## intermetallic CoPdNi₁₀ (space group Imm2), neutral Pd-on-Ni antisite (site 2 of 7), 36-atom cell, from the pure elements
r2SCAN+rVV10 results
remark: doubtful: it includes the strain energy of another functional's geometry
E_f: 0.07 eV

## intermetallic W₃Mo₃Pt₂ (space group P4mm)
r2SCAN results
length of lattice vector a: 3.954 angstrom
lattice constant c: 7.928 angstrom

## MgZn₂S₃ (magnesium zinc sulfide) (space group I4̄m2), neutral S vacancy (next to 4 Zn), 30-atom cell, from the pure elements
PBEsol results
E_f: 3.82 eV

## Cs₂Y₂S₃Te (space group P3m1)
HISS+SOC results
calculated band gap: 1.68 eV

## Bi2AsS (space group R-3m), (11-20) surface, 6.0 Å film
r2SCAN+SOC results
work function Φ: 4.44 eV

## Ba₈IrO₂ (barium iridium oxide) (space group P1̄), neutral Ba vacancy (9-fold site), 33-atom cell, from the pure elements
r2SCAN results
E_f: 1.80 eV

## TiNi₂Si₆ (titanium nickel silicide) (space group P3̄m1), neutral Ni vacancy, 36-atom cell, from the pure elements
r2SCAN results
E_f: 2.40 eV

## intermetallic NbSn₅ (space group Pmma)
HISS results
density of states N(E) averaged over approximately EF ± 0.4 eV: 0.345 states/eV per atom

## Sc₂Si₃ (scandium silicide) (space group Fdd2), substitutional Lu on the Sc site, 1 in 12
r2SCAN results
energy of substitution: 0.11 eV

## Mg2Y3Au2AgIn (space group Cm), Cu substituting for Au, 1 in 6
r2SCAN+SOC results
density of states N(E) averaged over approximately EF ± 0.4 eV: 0.618 states/eV per atom

## TaMoO₄ (tantalum molybdenum oxide) (space group Cmmm)
HSE06 results
density of states N(E) averaged over approximately EF ± 0.2 eV: 0.434 states/eV per atom

## intermetallic Cu₄Al₃ (space group R3m), (112̄0)-oriented surface, 4.1 Å film
EAM (force field) results
surface energy per unit area: 1.36 J/m^2

## Rh₂ZnB (rhodium zinc boride) (space group P2₁/m), neutral B vacancy, 32-atom cell, from the pure elements
r2SCAN results
E_f: 1.81 eV

## barium cobaltite (space group Cmcm)
r2SCAN results
total magnetic moment per atom: 0.60 Bohr magnetons per atom

## Au₃VSe₄ (gold vanadium selenide) (space group P4̄3m)
PBEsol results
ΔHf: -0.21 eV per atom

## ScRhPtIn, (100) film, about 11 Å thick, with Cd for the outermost In
PBEsol results
mean nearest-neighbour distance: 2.718 angstrom
vertical distance between the top and bottom atoms: 9.175 angstrom
distance from a substituted site to the nearest host atom in the film: 2.820 angstrom

## Cs3F2Cl (space group P-3m1), (10-10) surface, 3.8 Å film
r2SCAN+rVV10 results
calculated direct gap Eg,dir: 4.746 eV

## VSnPt2Se8 (space group C2/m)
r2SCAN+rVV10 results
calculated band gap: 0.00 eV

## Sc₂Zr₃N₄ (scandium zirconium nitride) (space group P3̄m1), substitutional Bi on the Sc site, 1 in 8
r2SCAN results
length of lattice vector a: 3.254 angstrom
lattice constant c: 13.21 angstrom
average distance from the impurity site to the 6 nearest atoms: 2.430 angstrom
ΔV/V (per-atom volumes): 2.430 %

## silicon carbide (space group P4₂/mnm)
r2SCAN+D3(BJ) results
electron effective mass: 0.36 m₀
lab value: SiC (α, wurtzite, P63mc): electron mass = 0.6 m_e

## tantalum dioxide (space group P2₁/c), (010)-oriented surface, 4.8 Å film
HSE06 results
calculated direct gap Eg,dir: 1.163 eV
lab value: TaO2 (P42/mnm): band gap = 0.3 eV (film, spectroscopic ellipsometry)

## Ca₂AgTeO₆ (space group P1), substitutional F on the O site (site 4 of 6), 1 in 18
PBEsol results
remark: doubtful: the result may have an error that comes from the set-up or the analysis
average distance from the impurity site to the 4 nearest atoms: 2.376 angstrom

## Mg2La3Al7 (space group R-3m)
LDA results
density of states N(E) averaged over approximately EF ± 0.4 eV: 0.402 states/eV per atom

## intermetallic Rh₂ZnIn₂ (space group P4/mbm)
vdW-DF2 results
density of states N(E) averaged over approximately EF ± 0.2 eV: 0.414 states/eV per atom

## intermetallic Ag₂Al (space group P6̄2m), neutral Ag-on-Al antisite (site 1 of 2), 27-atom cell
r2SCAN results
remark: doubtful
density of states N(E) averaged over approximately EF ± 0.4 eV: 0.194 states/eV per atom

## intermetallic Ag₁₂AlSn₃ (space group P4/mmm)
r2SCAN+SOC results
remark: doubtful
density of states N(E) averaged over approximately EF ± 0.4 eV: 0.263 states/eV per atom

## Hf₃Si₂ (hafnium silicide), slab model of the (101) surface, about 8 Å thick, with Ta for the outermost Hf
PBEsol results
work function Φ: 4.09 eV

## MgHg₂SSe₂ (space group Cmc2₁), (010)-oriented surface, 10.9 Å film
PBEsol results
surface energy per unit area: 0.28 J/m^2

## Cu3SbS4 (space group Pmn21), F substituting for S (site 3 of 3), 1 in 16
r2SCAN results
length of lattice vector a: 7.577 angstrom
unit cell dimension b: 6.486 angstrom
lattice constant c: 6.213 angstrom
average distance from the impurity site to the 4 nearest atoms: 2.343 angstrom
ΔV/V (per-atom volumes): -1.426 %

## Al2Se3 (space group P3m1), sheet, 1 layer
r2SCAN+rVV10 results
ΔHf: -0.92 eV per atom

## TaRh2Al (space group I4/mmm), (100) surface, 8.1 Å film
LDA results
work function Φ: 4.85 eV

## Na₂Li₂SrP₂ (sodium lithium strontium phosphide) (space group R3̄m)
BLYP results
calculated max. energy gap near EF: 1.280 eV
calculated energy separation between the highest filled and lowest empty states: 1.280 eV